Simulation summary

Within LDA, BaCaAg2P2 (No. 164) (remark: doubtful: it includes the strain energy of another functional's geometry) is found to have an E_form of -0.78 eV per atom.
HfWO5 (Amm2) was studied in HSE06, where its E_form equals -2.62 eV per atom.
CaBi2ZrO6 (No. 146) was studied in PBEsol, where its E_form equals -2.29 eV per atom.
AgPSe (Pnma) was studied in PET-OMAD-S (machine-learned potential), where its E_form equals -0.03 eV per atom.
Zn8S7Se (P3m1) was studied in PET-MAD-S 1.6 (machine-learned potential), where its E_form equals -1.00 eV per atom.
BaSr3ZnCd (No. 38) was studied in PET-MAD-S 1.6 (machine-learned potential), where its E_form equals -0.17 eV per atom.
NiCu2Ag (No. 10) was studied in r2SCAN (remark: doubtful), where its E_form equals 0.17 eV per atom.
YRu2Ga2C (No. 123) was studied in rMS-RPBEl, where its E_form equals -0.44 eV per atom.
Within rev-vdW-DF2, Ti5Te (No. 12) (remark: doubtful: it includes the strain energy of another functional's geometry) is found to have an E_form of -0.18 eV per atom.
Within MACE-MPA-0 (machine-learned potential), Rh3IrAl4 (No. 123) is found to have an E_form of -1.07 eV per atom.
Within r2SCAN+D3(BJ), Hg4Br5ClI2 (No. 42) is found to have an E_form of -0.68 eV per atom.
Within PET-OMAD-S (machine-learned potential), KBaHgAs (No. 216) is found to have an E_form of -0.60 eV per atom.
SnGeSi (No. 44) was studied in LDA, where its E_form equals 0.09 eV per atom.
Within PBEsol, Mg2SiGeAs4 (No. 82) is found to have an E_form of -0.26 eV per atom.
Within PET-OMat-S (machine-learned potential), HfIr2Si2 (No. 139) is found to have an E_form of -0.85 eV per atom.
CrMo2Ru6Si3 (No. 71) was studied in r2SCAN (remark: doubtful: it relaxed to a cell whose proportions differ from the given one's by over 8%), where its E_form equals -0.27 eV per atom.
MoAu3Zn2 (P4/mmm) was studied in LAK (remark: doubtful: it includes the strain energy of another functional's geometry), where its E_form equals 0.07 eV per atom.
La2O2BrI (No. 99) was studied in r2SCAN+D3(BJ), where its E_form equals -3.36 eV per atom.
TiCr5 (No. 12) was studied in OFR2, where its E_form equals 0.05 eV per atom.
Within PET-OMAD-S (machine-learned potential), pyrargyrite silver thioantimonite is found to have an E_form of -0.13 eV per atom. When it is measured, the formation enthalpy is -141 kJ/mol (powder, 298 K, EMF with solid electrolyte).
LaZrBiO6 (No. 149) was studied in LDA, where its E_form equals -2.76 eV per atom.
calcium disulfide (CaS2) (No. 15) was studied in HSE06, where its E_form equals -1.45 eV per atom.
Au2Br3Cl (No. 6) was studied in BEEF-vdW (remark: doubtful: it relaxed to a cell whose proportions differ from the given one's by over 8%), where its E_form equals -0.28 eV per atom.
SnHg2Cd2S5 (No. 44) was studied in r2SCAN, where its E_form equals -0.43 eV per atom.